Simulation summary

compound  space group  system  theory  remark  result  lab value
AgCo4Hf  F-43m  neutral Ag antisite on the Hf site, 24-atom simulation cell  HSE06  doubtful: the run may have ended in a false, metastable or unconverged electronic or spin state  DOS within ~0.4 eV of E_F 0.434 states/eV per atom; spin polarization near the Fermi level -25.07 %; net spin magnetic moment per cell 28.75 μ_B; maximum atom-resolved spin moment 2.063 μ_B  -
Sn2Ge3Si3  Amm2  As substituting for Sn, 1 in 8  LDA  doubtful: it includes the strain energy of another functional's geometry  substitution energy 0.3 eV  -
MgO2Zn  C222  neutral O vacancy (site 1 of 2), 24-atom simulation cell  DD-r2SCANH  -  calculated widest DOS gap near the Fermi level E_F 3.882 eV; calculated energy of the lowest unoccupied state relative to the highest occupied state 3.882 eV  MgO2Zn (alloy, P63mc): band gap 4.5 eV (film)
Rh5SiZr  P4/mmm  neutral Ar at an interstitial site, 28-atom simulation cell  PBEsol  -  DOS within ~0.4 eV of E_F 0.732 states/eV per atom  -
Rh2O3(II)-type Al2O3  -  Au-on-Al substitution, 1-in-16 replacement  PBEsol  -  net spin magnetic moment per cell 2 μ_B; maximum atom-resolved spin moment 0.831 μ_B  -
CdSTe3Zn3  Pm  -  HSE06  -  calculated widest DOS gap near the Fermi level E_F 1.704 eV; calculated energy of the lowest unoccupied state relative to the highest occupied state 1.704 eV  -
Ga3Al2As3Sb2  Cm  (010) surface, 6.2 Å film  HSE06  -  calculated E_g 0.7 eV  -
C3Nb2V2  R3m  Mn-on-Nb substitution (6-fold site), 1-in-8 replacement  optB86b-vdW  -  DOS within ~0.4 eV of E_F 0.587 states/eV per atom  -
La2MgSn9  P4/mmm  neutral Mg antisite on the Sn site (site 2 of 4), 24-atom simulation cell  r2SCAN+SOC  -  DOS within ~0.4 eV of E_F 0.489 states/eV per atom  -
Ag2FeIr3Rh10  Pmm2  closely spaced impurity pair  PBEsol  -  DOS within ~0.4 eV of E_F 1.215 states/eV per atom; spin polarization near the Fermi level -4.17 %; maximum atom-resolved spin moment 3.110 μ_B; energy of the pair relative to the two isolated defects -0.159 eV  -
BMg3N3 (110) surface  P4/mmm  d_slab = 6.5 Å  PBEsol  -  calculated E_g 0.6 eV  -
Al2GaLaPd (010) surface  Imm2  d_slab = 8.7 Å  HSE06  -  DOS within ~0.2 eV of E_F 0.553 states/eV per atom  -
Co  -  (0001) film, ≈10 Å thick, Co → Fe substitution at the outermost Co sites  HSE06  -  DOS within ~0.2 eV of E_F 0.567 states/eV per atom; spin polarization near the Fermi level -62.16 %; maximum atom-resolved spin moment 3.068 μ_B  -
Cr2HgO4  I41/amd  neutral Hg vacancy, 28-atom simulation cell  r2SCAN  -  average outward displacement of the defect's nearest neighbors 0.022 angstrom; maximum host-atom displacement 0.087 angstrom  -
AsTi (001) surface  P213  d_slab = 10.0 Å  r2SCAN  -  average nearest-neighbor distance 2.553 angstrom; film thickness (nucleus to nucleus) 8.988 angstrom; minimum distance between any two atoms 2.504 angstrom  -
GeHfPt  Pnma  neutral native Ge interstitial, 24-atom supercell, referenced to the pure elements  PBEsol  -  ΔE_f 5.7 eV  -
Ag4Al3Ca2Zn  P-4m2  neutral O at an interstitial site, 30-atom supercell, referenced to the pure elements  LDA  doubtful: it includes the strain energy of another functional's geometry  ΔE_f -4.0 eV  -
MnOsTaV  I4/mmm  -  PBEsol  -  V/N 14 Å3/atom  -
MnNi2Zn  Fm-3m  Au-on-Ni substitution, 1-in-16 replacement  PBEsol  -  DOS within ~0.4 eV of E_F 0.622 states/eV per atom; spin polarization near the Fermi level -23.85 %; net spin magnetic moment per cell 33.67 μ_B; maximum atom-resolved spin moment 3.280 μ_B  -
Mg6Sn3Sr2 (10-10) surface  P-62m  d_slab = 14.9 Å  PET-MAD-S 1.6 (machine-learned potential)  -  surface energy σ 0.6 J/m^2  -
antifluorite Mg2Si (311) surface  -  d_slab = 11.4 Å  HSE06  -  electron affinity (EA) 3.4 eV  -
Nb3W5  Im-3m  neutral H at an interstitial site, 32-atom host supercell, Nb-rich regime  HSE06  doubtful: it includes the strain energy of another functional's geometry  ΔE_f -0.1 eV  -
As3SiTi2  P-4m2  neutral As antisite on the Si site, 48-atom simulation cell  r2SCAN  -  average outward displacement of the defect's nearest neighbors 0.036 angstrom; maximum host-atom displacement 0.067 angstrom  -
SiSr4Zn3  Pmm2  neutral H at an interstitial site, 32-atom supercell, referenced to the pure elements  r2SCAN+rVV10  doubtful: it includes the strain energy of another functional's geometry  ΔE_f -0.7 eV  -
Nb4W5  I4/mmm  (100) surface, 14.4 Å film  HSE06  -  workfunction 3.9 eV  -
MgPdZnZr  F-43m  neutral Mg vacancy, 32-atom simulation cell  HSE06  -  DOS within ~0.4 eV of E_F 0.417 states/eV per atom  -
Sn8Si7C  Cm  neutral Sn interstitial, 48-atom cell, from the pure elements  r2SCAN  doubtful: it includes the strain energy of another functional's geometry  ΔE_f 2.7 eV  -
Co4MoNb (10-10) surface  P-3m1  d_slab = 4.0 Å  HSEsol  doubtful: it includes the strain energy of another functional's geometry  surface energy σ 2.8 J/m^2  -
Se5TeV3  Cm  -  MACE-MPA-0 (machine-learned potential)  doubtful: it includes the strain energy of another functional's geometry  ΔE_f -0.6 eV atom⁻¹  -
IrMgP  P21/c  Fe-on-Ir substitution, 1-in-8 replacement  PBEsol  -  DOS within ~0.4 eV of E_F 0.302 states/eV per atom  -
Y5Sc4Rh4  I4/m  (101) surface, 11.8 Å film  HSE06  -  calculated E_g 0.0 eV  -
InGa2Al3Sb2P4  P1  -  HSE06  -  calculated E_g 1.7 eV  -